Computed values

Crystal; Space group; Case; expt.; Theory; Volume [Å³/atom]
YCuPdIn; F-43m; -; -; HSE06; 19.0
orthorhombic Ta3Co2Rh3; Cmmm; -; -; r2SCAN; 14.4
SnGeSTe; Cm; -; -; PBEsol; 25.0
trigonal Si2GeSn; P3m1; at p = 1 GPa; -; optB88-vdW; 24.3
monoclinic Fe2As2O7; C2/m; -; -; PBEsol; 11.9
orthorhombic Ti2Rh4SiGe; Cmmm; biaxially strained by +1.5% in the (001) plane; -; HSE06; 14.0
triclinic Mg2ZnCd3S2Se4; P1; -; -; r2SCAN; 25.7
rhombohedral B4N2PAs; R3m; uniaxial [0001] strain of -0.5%; -; HSE06; 9.1
tetragonal BaMnSn; P4/nmm; -; -; r2SCAN; 31.2
monoclinic Hf2TiS5Se; Cm; uniaxial [100] strain of +1.5%; -; r2SCAN+D3(BJ); 22.0
KLiTa2O6; Fm-3m; -; -; r2SCAN+D3(BJ); 12.4
trigonal In2GeSTe2; P3m1; -; -; PET-OMat-S (machine-learned potential); 27.3
HfTiNbGe; P4mm; -; -; MACE-MPA-0 (machine-learned potential); 17.8
tetragonal Ag2InGaTe4; I-4; -; -; HSE06; 32.5
tetragonal Pt5SiP; P4/mmm; -; -; r2SCAN; 14.9
monoclinic Sn3GeSe4; Pm; uniaxial [010] strain of -2.25%; -; rVV10; 27.8
3R-WS2; R3m; -; volume = 17.74 Å³/atom (diffraction); MACE-MPA-0+D3(BJ) (machine-learned potential); 17.7
trigonal Cs2La2SSe3; P3m1; -; -; HSE06; 35.3
NiAs-type ScTe; -; uniaxial [11-20] strain of -1.5%; -; PET-MAD-S 1.6 (machine-learned potential); 25.6
tetragonal LiNiBr4; I-4; -; -; AM05; 30.6
ZnHg4S2Te3; R3m; -; -; PBEsol; 29.5
monoclinic Ag3P11; Cm; -; volume = 20.31 Å³/atom (diffraction); PET-OMat-S (machine-learned potential); 20.8
hexagonal Ti2SiN; P63/mmc; -; -; r2SCAN+SOC; 12.2
monoclinic Li2ZrO3; C2/c; -; -; PET-OMAD-S (machine-learned potential); 11.9
Cs2AgBiBr6; Fm-3m; at 4 GPa; -; MACE-MPA-0 (machine-learned potential); 33.3
IrCuMg4; P4/mmm; -; -; PET-OMAD-S (machine-learned potential); 20.0
tetragonal Sr4NiPtZn2N2; I4/mmm; -; -; PET-OMat-S (machine-learned potential); 22.1
hexagonal NbS; P-6m2; biaxially strained by +1% in the (10-10) plane; unstrained NbS (P-6m2): volume = 15.55 Å³/atom (diffraction); r2SCAN; 15.8
tetragonal RuNiAgAl2; I4mm; biaxially strained by +2.25% in the (001) plane; -; PBEsol; 13.7
WRu3; Pmm2; -; -; r2SCAN+SOC; 14.1
Ta2CoNi3; R-3m; -; -; HSE06; 12.5
YOBr; P4/nmm; -; -; r2SCAN; 21.0